## ordered CdI₁.₅Cl₀.₅, 2D sheet
PBE0@PBE results
EA: 3.43 eV

## ordered Hf₀.₇₅Zr₀.₂₅O₂ (I4̄2m), point defect Liᵢ⁰, vs. pure elements, 24 atoms/cell
PBE results
remark: doubtful
formation enthalpy: 1.91 eV

## ordered In₀.₅Ga₀.₅S, point defect V_Ga⁰ in a sheet, 36-site supercell
HSE06 results
remark: doubtful
total magnetization of the cell: 1 μB

## SnSi2O6 (C2)
SevenNet-0 (machine-learned potential) results
cell volume per atom: 15.0 Å³ per atom

## Na₂HPO₄ (P2₁), point defect N_O (site 4 of 4), 1/16 substitution
r²SCAN results
a-axis length: 5.424 Å
cell parameter along the b axis: 6.801 Å
unit-cell parameter c: 5.421 Å
mean dopant–nearest-neighbour distance: 1.602 Å
change in average atomic volume: 1.195 %

## ordered In₀.₂₅Ga₀.₂₅Al₀.₅N (P4̄2m), point defect Mg_In, 1/4 substitution
r²SCAN results
remark: doubtful: it includes the strain energy of another functional's geometry
energy of substitution: -0.09 eV

## Hf3Si3P8 (Imm2), neutral P interstitial, 28-atom cell
PBEsol results
DOS within ~0.4 eV of EF: 0.363 states/eV per atom

## A15 V₃Ge (Pm3̄n), point defect Si_Ge, 1/8 substitution
PET-MAD-S 1.6 (machine-learned potential) results
energy of substitution: -0.53 eV

## ordered Ga₀.₂₅Al₀.₇₅Sb (Pm)
SCAN results
remark: doubtful: it includes the strain energy of another functional's geometry
formation energy per atom: -0.20 eV per atom

## CuBa₂O₂Cl (R3̄m), point defect Oᵢ⁰, vs. pure elements, 24 atoms/cell
MACE-MPA-0 (machine-learned potential) results
formation enthalpy: -1.22 eV

## HfZrSnSe6 (P312), sheet, 1 layer
PBE results
remark: doubtful: it includes the strain energy of another functional's geometry
formation energy per atom: -0.96 eV per atom

## rock-salt PbSe (Fm-3m), (001) surface, 9.3 Å film
PBEsol results
surface energy γ: 0.29 J m⁻²

## L11 NiCu (R-3m), (11-20) surface, 4.9 Å film
PBEsol results
net magnetization: 0.18 Bohr magnetons per atom

## Nb₃ZrC₄ (R3̄m), point defect Cᵢ⁰, 32-site supercell
PBE results
greatest distance moved by any host atom: 0.359 Å

## spinel-type AlFe₂O₄, point defect Ti_Al, 1/4 substitution
PBEsol results
DOS within ~0.4 eV of EF: 0.445 states/eV per atom
near-EF spin polarization: -81.81 %
total magnetization of the cell: 35 μB
largest atomic spin magnetic moment: 3.758 μB

## CsKF2 (P4/mmm), (110) surface, 11.4 Å film
r²SCAN results
IP: 5.54 eV

## In (I4/mmm)
PBEsol results
cell volume per atom: 25.6 Å³ per atom
expt.: volume = 26.14 Å³/atom (diffraction)

## Nb₂TaC₃ (Immm)
MACE-MPA-0 (machine-learned potential) results
compression modulus: 351 GPa

## NiTiSi₂ (Pmn2₁)
PBE results
a-axis length: 3.808 Å
cell parameter along the b axis: 5.523 Å
unit-cell parameter c: 4.986 Å
mass density: 5.154 g/cm³
⟨dNN⟩: 2.423 Å
minimum atomic pair distance r_min: 2.368 Å

## Cr₂F₃Cl₃ (R3)
LDA+U results
largest atomic spin magnetic moment: 2.883 μB

## SnTiS₄ (P3̄m1), point defect As_S (next to 3 Ti), 6.25% As-doped
PBE+D3(BJ) results
a-axis length: 3.543 Å
unit-cell parameter c: 11.09 Å
mean distance between the dopant and its 3 nearest neighbours: 2.591 Å
change in average atomic volume: -1.378 %

## Mn2CoIrSi2 (Pmc21)
r²SCAN+rVV10 results
remark: doubtful: it includes the strain energy of another functional's geometry
ΔE_mix vs. Pnma MnCoSi and Pnma MnIrSi: 20.31 meV per atom

## ordered In₀.₇₅Al₀.₂₅N (R3m), point defect Al_In⁰ (site 3 of 3), vs. pure elements, 32 atoms/cell
PET-OMat-S (machine-learned potential) results
formation enthalpy: -2.75 eV

## ordered Cd₀.₅Zn₀.₅Se(112̄0) (P3m1), thickness t = 4.1 Å
HSE06@PBE results
IP: 6.65 eV